WC predicts that the BiPd (11-20) surface (space group P63/mmc) (8.5-Å-thick slab) (remark: doubtful: it includes the strain energy of another functional's geometry) has an E_surf of 0.84 J m-2.
HSE06@PBE predicts that the In2GaP2As (0 1 0) surface (space group Imm2) (6.1-Å-thick slab) has a computed Eg of 0.94 eV.
GGA-PBE predicts that the CoCu3 (1 1 0) surface (space group Fm-3m) (6.1-Å-thick slab) has a work function Φ of 4.70 eV.
GGA-PBE predicts that the Li2AuNiO4 (1 0 0) surface (space group I-4m2) (4.3-Å-thick slab) has an E_surf of 0.38 J m-2.
HSE06 gives the Cd2ZnTe3 (1 0 0) surface (space group I-4m2) (9.0-Å-thick slab) a valence band maximum below the vacuum level of 5.70 eV.
MACE-MPA-0 (machine-learned potential) gives the MgNb2O5 (0 0 1) surface (space group Cmcm) (4.9-Å-thick slab) an E_surf of 0.69 J m-2.
GGA-PBEsol gives a neutral Al vacancy defect (Vac_Al) (next to 10 Al and 2 Cu) in Al2Cu (space group Pmmm) (supercell of 36 atoms) an average outward breathing displacement of the defect's nearest neighbours of -0.052 angstrom and a maximum host-atom displacement Δr_max of 0.097 angstrom.
GGA-PBE predicts that Ti2GeO6 (space group C222) (remark: doubtful) has an average electron effective mass of 1.59 m_e.
LDA predicts that a (001)-cut slab of titanium dioxide (≈14-Å-thick layer) has a valence band maximum below the vacuum level of 6.95 eV.
GGA-PBE gives the neutral Al self-interstitial (Al_i) in InAlAsSb (space group Pmm2) (32-atom supercell, referenced to the pure elements) (remark: doubtful) a formation energy of 2.08 eV.
r²SCAN predicts that a freestanding sheet of thallium(I) oxide (space group R-3m) (1-layer) has a conduction band minimum below the vacuum level of 3.83 eV.
HSE06 predicts that Ca3AsCl3 (space group Pm-3m) has a computed largest Eg near the Fermi energy of 2.785 eV and a computed gap between the highest occupied and lowest unoccupied levels of 2.785 eV.
GGA-PBEsol gives the neutral Si self-interstitial (Si_i) in ordered Si0.5Ge0.25Sn0.25 (space group R3m) (supercell of 28 atoms) an electronic DOS in a window of about ±0.4 eV centered on the Fermi energy of 0.140 states/eV per atom.
LDA gives ordered HfS0.4Se1.6 (space group P3m1) a computed largest Eg near the Fermi energy of 0.205 eV and a computed gap between the highest occupied and lowest unoccupied levels of 0.205 eV. Measurements on HfS0.4Se1.6 (alloy, CdI2-type layered hexagonal, P-3m1) find a band gap of 1.35 eV (300 K, optical absorption).
GGA-PBEsol predicts that Ga4Al2N3P3 (space group P3m1) has an a-axis length of 3.480 angstrom and a lattice parameter c of 17.31 angstrom.
PBE+D3(BJ) gives a freestanding sheet of Bi3Sb3Se4Te5 (space group Cm) (1-layer) an average nearest-neighbor distance of 2.955 angstrom, a vertical height h between the lowest and highest atoms of 7.312 angstrom, an a-axis length of 4.192 angstrom and a unit-cell parameter b of 21.78 angstrom.
revPBE gives the (11-20) surface of InGa2P2Sb (space group P3m1) (6.1 Å film) a conduction band minimum below the vacuum level of 4.52 eV.
LDA gives FeCoSeTe (space group Pmm2) an electronic DOS in a window of about ±0.2 eV centered on the Fermi energy of 0.565 states/eV per atom and an average vF of 3.148 10⁵ m/s.
GGA-PBEsol gives the (001) surface of WGe2 (space group I4/mmm) (4.1 Å film) (remark: doubtful: it includes the strain energy of another functional's geometry) an E_surf of 1.71 J m-2.
HSE06 predicts that a (010)-cut slab of SiCO4 (roughly 8 angstroms thick, using the ordered phase's crystallographic axes, outermost oxygen atoms replaced by selenium) has a valence band maximum below the vacuum level of 6.77 eV.
GGA-PBE gives a Se substitutional on F (Se_F) in potassium tetrafluoroaurate (space group I4/mcm) (1 out of 16) a cell spin magnetic moment of 1 μ_B and a maximum spin magnetic moment on a single atom of 0.415 μ_B.
HSE06 predicts that an O substitutional on F (O_F) in sodium octafluoroprotactinate(V) (space group I4/mmm) (with 12.5% oxygen) (remark: doubtful) has a computed largest Eg near the Fermi energy of 3.155 eV.
GGA-PBE predicts that a freestanding sheet of PdNb2SeS5 has an average nearest-neighbor distance of 2.431 angstrom, a vertical height h between the lowest and highest atoms of 3.855 angstrom, an a-axis length of 3.300 angstrom, a unit-cell parameter b of 18.33 angstrom, an avg. distance from S to its 3 NNs of 2.488 angstrom and an avg. distance from Se to its 3 NNs of 2.575 angstrom.
MACE-MPA-0 (machine-learned potential) predicts that the Al4PAsSb2 (11-20) surface (space group R3m) (10.5-Å-thick slab) has an E_surf of 0.50 J m-2.